DFT results

As measured, KN3 (I4/mcm) has a volume of 16.62 Å³/atom (diffraction). With vdW-DF-cx, we obtain for KN3 (R-3m) a volume of 20.4 Å^3/atom.

Calculations on ScAgSe2 (R3m) (-1.5% uniaxial strain along [0001]) with PET-OMat-S+D3(BJ) (machine-learned potential) yield a strain energy per atom of 1.581 meV atom⁻¹ and a uniaxial tensile stress (negative in compression) of -1.401 GPa.

Calculations on Ca2CrO4 (I4/mmm) with r2SCAN meta-GGA (remark: without LO-TO splitting) yield a top zone-centre optical mode of 664 1/cm.

Calculations on SnPd2Ca (C2/m) with HSE06 hybrid DFT yield a volume of 21.4 Å^3/atom.

Calculations on In3MgBa (I-4m2) with r2SCAN meta-GGA (remark: without LO-TO splitting) yield a top zone-centre optical mode of 192 1/cm.

With WC, we obtain for GaNb2P (R-3m) a DOS near EF (about ±0.2 eV) of 0.597 states/eV per atom and an average electron speed at the Fermi level of 4.111 10⁵ m/s.

Calculations on ZnCa2O3 (P-3m1) with DFT-LDA yield a hole effective mass (harmonic mean over directions) of 0.845 mₑ, a shear modulus (VRH average) of 57.61 GPa, a Hill-averaged Young's modulus of 153.2 GPa, an elastic stiffness c11 of 235.3 GPa and an elastic stiffness c12 of 127.1 GPa.

With r2SCAN meta-GGA, we obtain for Co4CuFeSc2C2 (I4/mmm) (at 4 GPa) a volume of 10.8 Å^3/atom.

Calculations on Cs4TeSe (P4/mmm) with PBEsol+D3(BJ)-ATM yield a shear modulus (VRH average) of 4.58 GPa, a Hill-averaged Young's modulus of 12.41 GPa, an elastic stiffness c11 of 19.96 GPa, an elastic stiffness c12 of 11.61 GPa and an elastic stiffness c13 of 10.75 GPa.

Calculations on Zn2CdS2Se (R3m) with r2SCAN meta-GGA (remark: without LO-TO splitting) yield a top zone-centre optical mode of 323 1/cm.

With DFT-LDA, we obtain for Pb2TeCl2 (C2/m) an ω_max(Γ) of the simulation cell of 182.6 1/cm.

Calculations on Mg3LiTlO4 (Cm) with DFT (PBEsol) yield a volume of 12.6 Å^3/atom.

With DFT (PBEsol), we obtain for Ag3SiF7 (Cm) (+4.5% biaxial strain in the (100) plane) (remark: doubtful: the result may have an error that comes from the set-up or the analysis) a perpendicular strain ε⊥ along the (100) normal of -6.714 %.

With optB88-vdW, we obtain for ZnCdTl2F6 (P4/mmm) (+2.4% biaxial strain in the (001) plane) a volume of 16.4 Å^3/atom.

With PET-OMAD-S (machine-learned potential), we obtain for HfIrAg2 (P4/mmm) a volume of 16.5 Å^3/atom.

Calculations on Na2MgSnBr6 (R3) with r²SCAN+SOC yield an electron band mass of 0.95 mₑ.

With HSE06 hybrid DFT, we obtain for Hg3BeTe4 (I-42m) a minimum optical phonon frequency ω_min at the Γ point (imaginary modes negative) of 26.86 1/cm.

Calculations on WVZr (P4/nmm) with MACE-MPA-0 (machine-learned potential) yield a minimum optical phonon frequency ω_min at the Γ point (imaginary modes negative) of 52.06 1/cm.

Calculations on Te2Se (R3m) (+1.2% biaxial strain in the (0001) plane) with GW (G₀W₀@HSE06) yield a calculated smallest direct gap of 0.935 eV.

With PBEsol+D3, we obtain for Ag3SF (R3) an electron band mass of 0.48 mₑ.

Calculations on PtIr (Pm-3m) with vdW-DF2 yield a volume of 17.0 Å^3/atom.

With BEEF-vdW, we obtain for rutile VO2 (P42/mnm) (+1% uniaxial strain along [110]) a DOS near EF (about ±0.2 eV) of 0.539 states/eV per atom, a DOS spin polarization near EF of 99.39 %, a highest spin magnetic moment among all atomic sites of 1.087 μB, a strain energy per atom of 1.158 meV atom⁻¹ and a uniaxial tensile stress (negative in compression) of 4.015 GPa.

Calculations on TaRh2Ga (I4/mmm) (on the lattice of HfRh2Ga) with r2SCAN meta-GGA yield a DOS near EF (about ±0.2 eV) of 0.604 states/eV per atom, an average electron speed at the Fermi level of 2.919 10⁵ m/s, a Drude plasma energy ħω_p along the c axis of 4.568 eV, a product of resistivity and electron mean free path, averaged over directions of 17.35 10⁻¹⁶ Ω m² and a ρ0λ along c of 11.27 10⁻¹⁶ Ω m².

Calculations on BSi2As (I-42d) with SOGGA (remark: without LO-TO splitting) yield a top zone-centre optical mode of 754 1/cm.

Calculations on W2MoS3Se3 (Cm) with rVV10 yield a volume of 20.0 Å^3/atom.

With optB86b-vdW, we obtain for Sc5SbBi4 (Immm) (remark: doubtful: it includes the strain energy of another functional's geometry) a formation energy of -0.79 eV atom⁻¹.

Calculations on SrGa2SiN4 (I-42m) with DFT (PBEsol) yield a minimum optical phonon frequency ω_min at the Γ point (imaginary modes negative) of 180.5 1/cm, an average electronic part of the relative permittivity of 6.410, an average lattice thermal conductivity at room temperature of 14.45 W/m-K, a κ_lat ⊥ c at room temperature of 16.46 W/m-K, a κL along the c axis at room temperature of 10.44 W/m-K and a mean phonon thermal conductivity κph at room temperature, excluding phonon-isotope scattering of 14.63 W/m-K.

With DFT (PBEsol), we obtain for ZnCsSbBr4Cl2 (C2) an aggregate compressional wave velocity VP of 2.342 km/s, a polycrystalline shear wave velocity of 1.105 km/s and a Debye temperature from elastic constants of 112.3 K.

With DFT (PBEsol), we obtain for PdMoNb (P4/nmm) a formation energy of -0.20 eV atom⁻¹.

With HSE06 hybrid DFT, we obtain for NbVW (P-3m1) (+3.6% shear strain between [0001] and [1-100]) (remark: without LO-TO splitting) a top zone-centre optical mode of 280 1/cm.

Calculations on TiRu2RhAl2 (Cmmm) with optB86b-vdW yield a calculated electronic band gap of 0.00 eV.

Calculations on Sn2GeSi (C2) with GFN1-xTB (tight binding) yield a shear modulus (VRH average) of 25.26 GPa, a Hill-averaged Young's modulus of 67.46 GPa, a Poisson's ratio (Hill) of 0.335, an empirical Vickers hardness estimate of 3.815 GPa, an aggregate compressional wave velocity VP of 4.465 km/s and a polycrystalline shear wave velocity of 2.223 km/s.